At the DFT-HSE06 level, germanium [Cmcm] shows a volume of 24.8 Å^3/atom. As measured, Ge (Fd-3m) has a volume of 22.64 Å³/atom (298 K, diffraction).
At the DFT-HSE06 level, Zr2N2Se [P63/mmc] (pressurized to 4 GPa) shows a volume of 14.8 Å^3/atom.
According to MACE-MPA-0 (machine-learned potential), the Au-Ag-In compound AuAgIn4 [P4/mmm] has a volume of 25.1 Å^3/atom.
According to SevenNet-0 (machine-learned potential), Cd5S4Te [I-4m2] has a volume of 28.0 Å^3/atom.
According to rVV10, ordered WOI3.5Br0.5 [P1] has a volume of 30.8 Å^3/atom.
At the DFT (LDA) level, VMoSi3Ge [Cm] ((100)-plane biaxial strain: +1.5%) shows a volume of 13.4 Å^3/atom.
According to WC, RbScSe2 (rubidium scandium selenide) [R-3m] has a volume of 26.7 Å^3/atom.
According to DFT-PBEsol, stannite-type copper zinc silicon sulfide has a volume of 17.5 Å^3/atom. When Cu2ZnSiS4 (Pmn21) is measured, the volume is 18.26 Å³/atom (296 K, diffraction).
At the mBEEF level, SrCaPtAl [R3m] shows a volume of 31.6 Å^3/atom.
According to DFT-PBEsol, LuZr3N4 (lutetium zirconium nitride) [Cmmm] has a volume of 12.0 Å^3/atom.
At the DFT-PBEsol level, ordered Sc0.5Al0.5N [R-3m] ((0001)-plane biaxial strain: +3%) shows a volume of 10.2 Å^3/atom.
According to DFT-HSE06, the Gd-Co-Ir-Pt compound Gd2CoIr5Pt4 [Immm] (remark: doubtful: the cell isn't fully relaxed) has a volume of 17.4 Å^3/atom.
According to MACE-MPA-0+D3(BJ) (machine-learned potential), Cd2HgZn3Te6 (cadmium mercury zinc telluride) [P3m1] has a volume of 31.8 Å^3/atom.
At the PET-OMat-S+D3(BJ) (machine-learned potential) level, ZnTeO4 [P2/c] (at 12 GPa) shows a volume of 10.6 Å^3/atom.
According to DFT-HSE06, ordered CaCu2Te1.5Se0.5 [Cm] (pressurized to 3 GPa) has a volume of 22.0 Å^3/atom.
According to AM05, Ca3NSb [Pm-3m] (at 1.5 GPa) has a volume of 21.8 Å^3/atom. As measured, Ca3NSb (Pm-3m) at ambient pressure has a volume of 22.87 Å³/atom (diffraction).
At the DFT-HSE06 level, ordered BaSe0.5S0.5 [P4/mmm] shows a volume of 34.7 Å^3/atom.
At the HSE06+D3(BJ) level, ordered Hf0.5Zr0.5S1.5Te0.5 [P3m1] ((0001)-plane biaxial strain: -0.75%) shows a volume of 22.7 Å^3/atom.
According to DFT-PBEsol, K4AuICl2 [P2/m] has a volume of 34.8 Å^3/atom.
According to mBEEF, GeSi2N4 [Fd-3m] (pressurized to 5 GPa) has a volume of 8.5 Å^3/atom.
According to GFN1-xTB (tight binding), TiWS2Se2 [Cm] (remark: doubtful: it relaxed to a cell whose proportions differ from the given one's by over 8%) has a volume of 17.4 Å^3/atom.
At the DFT-PBEsol level, the Ta-Cr-Mo-Co compound Ta6Cr2MoCo3 [Immm] shows a volume of 14.5 Å^3/atom.
According to BEEF-vdW, Na2HgBr4 [Cmmm] has a volume of 31.0 Å^3/atom.
According to DFT-PBEsol, Ba2LaSbO6 [R-3] has a volume of 15.9 Å^3/atom.